Within r²SCAN, tetragonal Mg₃Zn₂O₅ [I4/mmm, no. 139] (at 6 GPa) is found to have a lattice constant a of 2.960 Å, a lattice constant c of 20.95 Å, a density of 5.133 g/cm³, a mean distance to the nearest neighbour of 2.076 Å, a shortest distance from O to its first shell of neighbours of 2.058 Å and a longest distance from O to its first shell of neighbours of 2.136 Å. Within r²SCAN, trigonal Mg₂PbS₃ [P3̄m1, no. 164] is found to have a lattice constant a of 3.827 Å, a lattice constant c of 9.660 Å, a density of 4.769 g/cm³, a mean distance to the nearest neighbour of 2.682 Å, a shortest distance from S to its first shell of neighbours of 2.623 Å and a longest distance from S to its first shell of neighbours of 2.943 Å. Ca2IrGaN [P4/mmm] was studied in r²SCAN, where its lattice constant a equals 5.001 Å, its lattice constant c equals 3.787 Å, its density equals 6.244 g/cm³, its mean distance to the nearest neighbour equals 2.385 Å and its mean distance from Ga to its 8 nearest neighbours equals 3.136 Å. tetragonal TiWCu [P4/nmm, no. 129] was studied in r²SCAN, where its lattice constant a equals 3.147 Å, its lattice constant c equals 8.832 Å, its density equals 11.21 g/cm³, its mean distance to the nearest neighbour equals 2.631 Å, its shortest distance from Ti to its first shell of neighbours equals 2.632 Å and its longest distance from Ti to its first shell of neighbours equals 2.748 Å. monoclinic Ag₂SiTe₃ [Cm, no. 8] was studied in r²SCAN, where its lattice constant a equals 7.761 Å, its lattice constant b equals 13.09 Å, its lattice constant c equals 4.349 Å, its density equals 5.683 g/cm³, its mean distance to the nearest neighbour equals 2.610 Å and its mean distance from Si to its 4 nearest neighbours equals 2.583 Å. rhombohedral Ga₂Al₃PSb₄ [R3m, no. 160] was studied in r²SCAN, where its lattice constant a equals 4.257 Å, its lattice constant c equals 52.19 Å, its density equals 4.491 g/cm³ and its mean distance to the nearest neighbour equals 2.570 Å. Within r²SCAN, tetragonal VPt₅ [P4/mmm, no. 123] is found to have a lattice constant a of 2.735 Å, a lattice constant c of 11.93 Å, a density of 19.10 g/cm³ and a mean distance to the nearest neighbour of 2.693 Å. trigonal silver aluminum diselenide (AgAlSe₂) [P3m1, no. 156] was studied in HSE, where its lattice constant a equals 3.722 Å, its lattice constant c equals 7.146 Å, its density equals 5.670 g/cm³, its mean distance to the nearest neighbour equals 2.550 Å and its mean distance from Al to its 6 nearest neighbours equals 2.565 Å. In experiments on AgAlSe2 (chalcopyrite, I-42d), the density is 5.07 g/cm³ (X-ray). Within HSE, CdIn2SiN4 [I-42m] is found to have a lattice constant a of 4.902 Å, a lattice constant c of 8.993 Å, a density of 6.548 g/cm³, a mean distance to the nearest neighbour of 1.919 Å, a shortest distance from N to its first shell of neighbours of 1.757 Å and a longest distance from N to its first shell of neighbours of 1.757 Å. trigonal Nb₂W₂MoC₅ [P3m1, no. 156] was studied in r²SCAN, where its lattice constant a equals 2.962 Å, its lattice constant c equals 14.26 Å, its density equals 10.88 g/cm³ and its mean distance to the nearest neighbour equals 2.201 Å. Within r²SCAN, A-lanthanum(III) oxide is found to have a lattice constant a of 3.935 Å, a lattice constant c of 6.126 Å, a density of 6.585 g/cm³, a mean distance to the nearest neighbour of 2.438 Å, a shortest distance from O to its first shell of neighbours of 2.366 Å and a longest distance from O to its first shell of neighbours of 2.727 Å. In experiments on it, a = 3.93, c = 6.139 Å (powder X-ray diffraction) and the density is 6.51 g/cm³ (approximate). Within r²SCAN, LaRuGe3 [I4mm] is found to have a lattice constant a of 4.435 Å, a lattice constant c of 10.14 Å, a density of 7.621 g/cm³ and a mean distance to the nearest neighbour of 2.569 Å. hexagonal TiAgAl₂ [P6̄m2, no. 187] was studied in r²SCAN, where its lattice constant a equals 2.896 Å, its lattice constant c equals 8.965 Å, its density equals 5.349 g/cm³ and its mean distance to the nearest neighbour equals 2.792 Å. Within r²SCAN, tetragonal Fe₂Pd₃Zn [P4/mmm, no. 123] is found to have a lattice constant a of 2.760 Å, a lattice constant c of 10.87 Å, a density of 9.957 g/cm³, a mean distance to the nearest neighbour of 2.658 Å and a mean distance from Zn to its 12 nearest neighbours of 2.682 Å. rhombohedral AuSiAs [R3m, no. 160] was studied in r²SCAN, where its lattice constant a equals 3.648 Å, its lattice constant c equals 17.68 Å, its density equals 7.334 g/cm³, its mean distance to the nearest neighbour equals 2.333 Å, its shortest distance from Au to its first shell of neighbours equals 2.314 Å and its longest distance from Au to its first shell of neighbours equals 2.488 Å. Within r²SCAN, monoclinic Mg₃Zn₃S₂Te₃Se [Cm, no. 8] is found to have a lattice constant a of 18.24 Å, a lattice constant b of 4.207 Å, a lattice constant c of 8.484 Å, a density of 4.169 g/cm³, a mean distance to the nearest neighbour of 2.501 Å and a β of the conventional cell of 103.5 °. EuGe2-type barium silicide (at 1 GPa) was studied in r²SCAN, where its lattice constant a equals 4.035 Å, its lattice constant c equals 5.331 Å, its density equals 4.275 g/cm³, its mean distance to the nearest neighbour equals 2.714 Å, its shortest distance from Ba to its first shell of neighbours equals 3.296 Å and its longest distance from Ba to its first shell of neighbours equals 3.296 Å. Measurements on BaSi2 (P-3m1) at ambient pressure find a = 4.047, c = 5.33 Å (diffraction). Measurements on BaSi2 (high-pressure form, EuGe2 type, P-3m1) find a density of 4.26 g/cm³. monoclinic tungsten diarsenide (WAs₂) [C2/m, no. 12] (+1.2% biaxial strain in the (010) plane) was studied in r²SCAN, where its lattice constant a equals 9.181 Å, its lattice constant b equals 3.321 Å, its lattice constant c equals 7.807 Å, its density equals 10.69 g/cm³, its mean distance to the nearest neighbour equals 2.558 Å and its shortest distance from As to its first shell of neighbours equals 2.462 Å. Measurements on WAs2 (C2/m) find a = 9.085, b = 3.318, c = 7.69 Å (powder, X-ray diffraction, on the paper's own axes). Within r²SCAN, rhombohedral CaZnGa₂ [R3̄m, no. 166] is found to have a lattice constant a of 4.209 Å, a lattice constant c of 16.35 Å, a density of 4.864 g/cm³ and a mean distance to the nearest neighbour of 2.693 Å. rhombohedral LiScPb₂O₆ [R3, no. 146] was studied in r²SCAN, where its lattice constant a equals 5.462 Å, its lattice constant c equals 14.58 Å, its density equals 7.438 g/cm³, its mean distance to the nearest neighbour equals 2.085 Å and its mean distance from Pb to its 6 nearest neighbours equals 2.197 Å. Within r2SCAN+D3(BJ), In3Ga5Se5S3 [P3m1] is found to have a lattice constant a of 3.791 Å, a lattice constant c of 32.36 Å, a density of 4.881 g/cm³, a mean distance to the nearest neighbour of 2.476 Å, a shortest distance from Se to its first shell of neighbours of 2.466 Å and a longest distance from Se to its first shell of neighbours of 2.592 Å. BaCdOS [P63mc] was studied in r²SCAN, where its lattice constant a equals 4.214 Å, its lattice constant c equals 12.43 Å, its density equals 5.173 g/cm³ and its mean distance to the nearest neighbour equals 2.350 Å. Within r2SCAN+D3(BJ), monoclinic H₄SnP₂F₂ [C2/m, no. 12] is found to have a lattice constant a of 12.28 Å, a lattice constant b of 3.999 Å, a lattice constant c of 5.428 Å, a density of 2.880 g/cm³, a mean distance to the nearest neighbour of 1.609 Å and a β of the conventional cell of 105.5 °. Within GGA-PBEsol, cubic RbNa₂As [Fm3̄m, no. 225] is found to have a lattice constant a of 7.480 Å, a density of 3.275 g/cm³ and a mean distance to the nearest neighbour of 3.239 Å.